{"formula": "ordered Sn0.1Ge0.3Si0.6", "sg": "Imm2, #44", "xc": "GFN1-xTB (tight binding)", "V/N [A^3/atom]": 23.5}
{"formula": "C14H12Cl6Si2", "sg": "P-1, #2", "case": "(001)-plane biaxial strain: +1%", "xc": "rVV10", "V/N [A^3/atom]": 13.2, "observed": "unstrained C14H12Cl6Si2 (P-1): volume 13.78 Å³/atom (293 K, diffraction)"}
{"formula": "Ta5VRhNi", "sg": "P1", "case": "P1 order with 50% unlike pairs", "xc": "r2SCAN meta-GGA", "V/N [A^3/atom]": 16.0}
{"formula": "Y3Cu4Ge4", "sg": "Immm, #71", "xc": "r2SCAN meta-GGA", "V/N [A^3/atom]": 17.5}
{"formula": "Zr8MnNi", "sg": "C2/m, #12", "case": "ε_[010] = -1.5%, uniaxial", "xc": "PET-OMat-S (machine-learned potential)", "V/N [A^3/atom]": 20.3}
{"formula": "Pt5Zn3", "sg": "R-3m", "xc": "MACE-MPA-0 (machine-learned potential)", "V/N [A^3/atom]": 15.0}
{"formula": "ErZrCo2", "sg": "Fm-3m, #225", "case": "(110)-plane biaxial strain: -1.5%", "xc": "MACE-MPA-0 (machine-learned potential)", "V/N [A^3/atom]": 16.9}
{"formula": "C4H5N3O2", "sg": "P1", "case": "at 6 GPa", "xc": "r2SCAN+D4", "V/N [A^3/atom]": 7.6, "observed": "C4H5N3O2 (P1) at ambient pressure: volume 9.69 Å³/atom (105 K, diffraction)"}
{"formula": "OsRhPtNi", "sg": "Pmmm, #47", "xc": "AM05", "V/N [A^3/atom]": 13.2}
{"formula": "Ti5VAg8", "sg": "Cmmm, #65", "case": "(001)-plane biaxial strain: +1.2%", "xc": "SevenNet-0 (machine-learned potential)", "remark": "not the ground state", "V/N [A^3/atom]": 17.6}
{"formula": "Ni3AgCuGa3", "sg": "Pmm2, #25", "case": "(100)-plane biaxial strain: +1.5%", "xc": "r2SCAN meta-GGA", "V/N [A^3/atom]": 13.2}
{"formula": "RbLiWO4", "sg": "P63", "xc": "PET-OMat-S (machine-learned potential)", "V/N [A^3/atom]": 19.5}
{"formula": "Y5CuIn4", "sg": "P4/mmm, #123", "xc": "r2SCAN meta-GGA", "V/N [A^3/atom]": 25.3}
{"formula": "Pd (palladium)", "xc": "r2SCAN meta-GGA", "V/N [A^3/atom]": 15.1, "observed": "volume 14.75 Å³/atom (diffraction)"}
{"formula": "BaMgPb", "sg": "P4/nmm, #129", "xc": "HSE06 hybrid DFT", "V/N [A^3/atom]": 34.2}
{"formula": "ZrSe", "sg": "P-62m, #189", "xc": "r2SCAN meta-GGA", "V/N [A^3/atom]": 22.7}
{"formula": "SrCaIrRh3", "sg": "R3m", "case": "+2% biaxial strain in the (11-20) plane", "xc": "PET-MAD-S 1.6 (machine-learned potential)", "V/N [A^3/atom]": 18.8}
{"formula": "SrPt3B", "sg": "P4mm, #99", "xc": "AM05", "V/N [A^3/atom]": 16.1}
{"formula": "Cr2C (dichromium carbide)", "sg": "Fddd, #70", "case": "(001)-plane biaxial strain: -1.5%", "xc": "MACE-MPA-0 (machine-learned potential)", "V/N [A^3/atom]": 8.5}
{"formula": "Y8AsP3Sb4", "sg": "I4/mmm, #139", "xc": "MACE-MPA-0 (machine-learned potential)", "V/N [A^3/atom]": 26.8}
{"formula": "AlGaSSe2", "sg": "P1", "xc": "PET-OMat-S (machine-learned potential)", "V/N [A^3/atom]": 28.5}
{"formula": "RuPd3Ge4", "sg": "Pm, #6", "case": "(001)-plane biaxial strain: +2%", "xc": "PET-MAD-S 1.6 (machine-learned potential)", "V/N [A^3/atom]": 16.1}
{"formula": "Na2O (sodium oxide)", "sg": "Fd-3m, #227", "xc": "r2SCAN+rVV10", "V/N [A^3/atom]": 40.7, "observed": "Na2O (Fm-3m): volume 14.25 Å³/atom (diffraction)"}
{"formula": "UNi2In", "sg": "Fm-3m", "case": "+2.4% biaxial strain in the (001) plane", "xc": "HSE06 hybrid DFT", "remark": "doubtful: the cells may be in different spin or electronic states, so their differences needn't come from the stated change", "V/N [A^3/atom]": 17.3}
{"formula": "PdGaCl6", "sg": "P-1", "xc": "PET-MAD-S 1.6 (machine-learned potential)", "V/N [A^3/atom]": 21.4}
{"formula": "Ti8Al4CN3", "sg": "P-3m1, #164", "case": "ε_[1-100] = -1%, uniaxial", "xc": "GGA-PBEsol", "V/N [A^3/atom]": 13.0}
{"formula": "InGa2Al2P5", "sg": "C2221, #20", "xc": "GFN1-xTB (tight binding)", "V/N [A^3/atom]": 22.6}
{"formula": "NbCoGe", "sg": "Pnma, #62", "case": "ε_[001] = +1.5%, uniaxial", "xc": "PET-MAD-S 1.6 (machine-learned potential)", "V/N [A^3/atom]": 14.0}
{"formula": "BeCd2Te2Se", "sg": "Cm, #8", "xc": "GGA-PBEsol", "V/N [A^3/atom]": 28.0}
{"formula": "CdLa5S8", "sg": "I-4, #82", "xc": "r2SCAN+SOC", "V/N [A^3/atom]": 24.0}
{"formula": "YGaN2", "sg": "P3m1, #156", "xc": "AM05", "V/N [A^3/atom]": 14.7}
{"formula": "BeHg3Se2Te2", "sg": "Pmm2, #25", "xc": "PET-MAD-S 1.6 (machine-learned potential)", "V/N [A^3/atom]": 29.0}